Calculated properties

Q: What does r2SCAN+rVV10 give for triclinic C$_7$H$_{13}$ClOPdS (space group P$\bar{1}$)?
A: The volume is 9 Å³/atom.
Measurements on it find a volume of 9.89 Å³/atom (173 K, diffraction).

Task: estimate the r2SCAN result for tetragonal Al$_4$Au$_3$NiCa$_2$ (space group P$\bar{4}$m2).
Answer: volume 19 Å³/atom

Task: estimate the r2SCAN result for hexagonal Ga$_2$Rh$_3$Y (space group P6/mmm).
Answer: volume 17 Å³/atom

Q: What does r2SCAN give for trigonal Co$_2$ScP$_2$ (space group P$\bar{3}$m1)?
A: The volume is 14 Å³/atom.

Q: What does r2SCAN give for orthorhombic MoW$_3$Ta$_2$ (space group Cmmm)?
A: The volume is 16 Å³/atom.

Task: estimate the r2SCAN result for V3WIr4 (space group Cmmm).
Answer: volume 14 Å³/atom

Task: estimate the r2SCAN result for monoclinic VIr$_2$Te$_6$ (space group C2/m).
Answer: volume 25 Å³/atom

Q: What does r2SCAN give for monoclinic InNaRbF$_5$ (space group C2/c)?
A: The volume is 18 Å³/atom.

Task: estimate the r2SCAN result for TiPdSi (space group P21/m).
Answer: volume 15 Å³/atom

Q: What does r2SCAN give for hexagonal In$_2$ZnSr$_3$Ba$_3$ (space group P$\bar{6}$2m)?
A: The volume is 42 Å³/atom.

Task: estimate the r2SCAN+rVV10 result for triclinic C$_{12}$H$_{24}$N$_{10}$O$_8$Zn (space group P$\bar{1}$).
Answer: volume 9 Å³/atom

Q: What does r2SCAN give for YMg4Pd2 (space group P42/mnm)?
A: The volume is 20 Å³/atom.